First-principles data

According to rev-vdW-DF2, 2H-tungsten(IV) selenide (at 4.5 gigapascals) has a volume of 19 Å³ per atom. Experimentally, WSe2 (P63/mmc) at ambient pressure has a volume of 20.26 Å³/atom (diffraction).
At the MS-B86bl level, BaIrGe3 (space group I4mm, tetragonal) shows an average DOS within approximately ±0.2 eV of the Fermi level of 0.354 states/eV per atom.
According to MACE-MPA-0 (machine-learned potential), AgAlSO5 (space group C2/c, monoclinic) has a volume of 12 Å³ per atom.
According to MACE-MPA-0 (machine-learned potential), CsZnBiF6 (space group P312) (-1.5% biaxial strain in the (10-10) plane, other dimensions held) has a strain-induced change in total energy of 1.682 meV/atom and a ⟨σ∥⟩ (tension positive) of -0.822 GPa.